Computed values

Formula, Symmetry, Case, Functional, Remark, Atomic volume [Å3/atom], expt.
Na3Cs3P2, No. 166, -, BLYP, -, 42, -
K, No. 229, -1% biaxial strain in the (001) plane, AM05, -, 74, "unstrained K (Im-3m): volume = 71.77 Å³/atom (66 K, diffraction)"
K2HSBr, P21/m, -, GGA-PBEsol, -, 27, -
Sr2TeCl2, No. 164, -, WC, -, 31, -
CsLaO2, R3m, -, PET-MAD-S 1.6 (machine-learned potential), -, 21, -
Ir4YSr, No. 216, -, HSE06, -, 18, -
CdNaPO4, No. 82, -, MACE-MPA-0+D3(BJ) (machine-learned potential), -, 16, CdNaPO4 (Pna21): volume = 12.71 Å³/atom (diffraction)
Zn2Zr7HfMg2, No. 107, +2% uniaxial strain along [001], HSE06, -, 22, -
In2Sn2Te5, No. 8, -, PET-OMat-S (machine-learned potential), -, 33, -
CoNi2Ga3, P4/mmm, at 2 GPa, GGA-PBEsol, -, 12, -
Kr, No. 223, at 6 GPa, optPBE-vdW, -, 32, -
SnSi7C8, P-4m2, -, GFN1-xTB (tight binding), -, 12, -
ScZrGe2As2, P4mm, -, OFR2, -, 19, -
Li4W3Ta3, No. 38, -, MACE-MPA-0 (machine-learned potential), doubtful: it relaxed to a cell whose proportions differ from the given one's by over 8%, 16, -
RhIrNiW, No. 119, -, r²SCAN, -, 14, -
Sn2Pb3SeTe4, No. 166, -, optB88-vdW, -, 33, -
PbMgO2, Pnma, at 8 GPa, GGA-PBEsol, -, 13, -
YbCs2Cl4, No. 139, -0.75% biaxial strain in the (001) plane, r2SCAN50, -, 36, -
InTi7N2, No. 225, -, r²SCAN, -, 15, -
Cu4CdCaO6, No. 25, -, SevenNet-l3i5 (machine-learned potential), -, 13, -
SrGa2, I41/amd, -, GGA-PBEsol, -, 24, -
CaSrS2O8, No. 164, -, GGA-PBEsol, -, 15, -
CaSr3S2O2, No. 65, -, GGA-PBEsol, -, 22, -
Zn2SnHgTe4, No. 82, -, LDA, -, 32, -